Simulation summary

PET-OMat-S (machine-learned potential) predicts that the tantalum hafnium vanadium carbide Ta3HfV2C6 (space group P4mm, No. 99) has a cell volume per atom of 11 Å³/atom.
r2SCAN meta-GGA predicts that HfCuAg3Zn intermetallic (space group R3m, No. 160) has a cell volume per atom of 17 Å³/atom.
r2SCAN+rVV10 gives Zr2S3Se (space group Pm) a cell volume per atom of 24 Å³/atom.
DFT (PBEsol) predicts that Hf2N2Se (space group P63/mmc, No. 194) ((0001)-plane biaxial strain: -0.75%) has a cell volume per atom of 15 Å³/atom.
MACE-MPA-0 (machine-learned potential) gives CaCuPN (space group P4/nmm) a cell volume per atom of 14 Å³/atom.
HSE06 hybrid DFT gives the lanthanum rhodium nickel boride LaRh2NiB (space group P4/mmm, No. 123) a cell volume per atom of 15 Å³/atom.
PET-MAD-S 1.6 (machine-learned potential) predicts that trimagnesium dinitride (space group P63/mmc, No. 194) ((0001)-plane biaxial strain: +2%) has a cell volume per atom of 13 Å³/atom.
r2SCAN meta-GGA gives IrAg3 (space group Cmmm) a cell volume per atom of 16 Å³/atom.
HSE06 hybrid DFT gives Zn3S2Se (space group R3m) a cell volume per atom of 21 Å³/atom.
r2SCAN+rVV10+SOC gives LaLuY2O6 (space group Pm) (-0.5% uniaxial strain along [100]) a cell volume per atom of 14 Å³/atom.
DFT (PBEsol) predicts that Mg6Ti2NbPb3 intermetallic (space group C2/m, No. 12) has a cell volume per atom of 20 Å³/atom.
r2SCAN meta-GGA gives zinc(II) selenide (space group P42/mnm, No. 136) a cell volume per atom of 24 Å³/atom. Measurements on ZnSe (F-43m) find a volume of 22.55 Å³/atom (diffraction).
DFT (PBEsol) gives the sodium palladium platinum hydride Na4PdPtH4 (space group Cmmm, No. 65) a cell volume per atom of 14 Å³/atom.
PET-OMat-S (machine-learned potential) gives BaEu4Cd intermetallic (space group P4/mmm, No. 123) a cell volume per atom of 43 Å³/atom.
DFT (PBEsol) predicts that Ti2IrPtGe2 (space group P-4m2) has a cell volume per atom of 17 Å³/atom.
r2SCAN+D3(BJ) predicts that 3R-molybdenum(IV) sulfide (space group R3m, No. 160) (at 1 GPa) has a cell volume per atom of 17 Å³/atom. In experiments on MoS2 (R3m) at ambient pressure, the volume is 17.73 Å³/atom (diffraction).
vdW-DF3-opt2 predicts that aluminium arsenate (space group P2/c, No. 13) has a cell volume per atom of 9 Å³/atom. As measured, AlAsO4 (P3121) has a volume of 13.68 Å³/atom (diffraction).
r2SCAN meta-GGA predicts that the gold zinc chloride Au2ZnCl4 (space group I-4, No. 82) has a cell volume per atom of 25 Å³/atom.
PBEsol+D3(BJ) gives lithium hydrogen sulfide (space group Ama2, No. 40) (remark: doubtful: it relaxed to a cell whose proportions differ from the given one's by over 8%) a cell volume per atom of 14 Å³/atom. Measurements on it find a volume of 15.90 Å³/atom (diffraction).
DFT (PBEsol) predicts that ordered Ba0.5Ca1.5SnBi (space group Fmmm, No. 69) has a cell volume per atom of 30 Å³/atom.
r2SCAN+D3(BJ) predicts that Ti4Ta4Se3S (space group I4mm) has a cell volume per atom of 18 Å³/atom.
MS1 gives NbWNiAl3 intermetallic (space group R3m, No. 160) a cell volume per atom of 14 Å³/atom.
HSE06 hybrid DFT gives TiMoRu2 (space group Cmcm) a cell volume per atom of 14 Å³/atom.
DFT-LDA predicts that Ta2V3Fe intermetallic (space group R-3m, No. 166) has a cell volume per atom of 14 Å³/atom.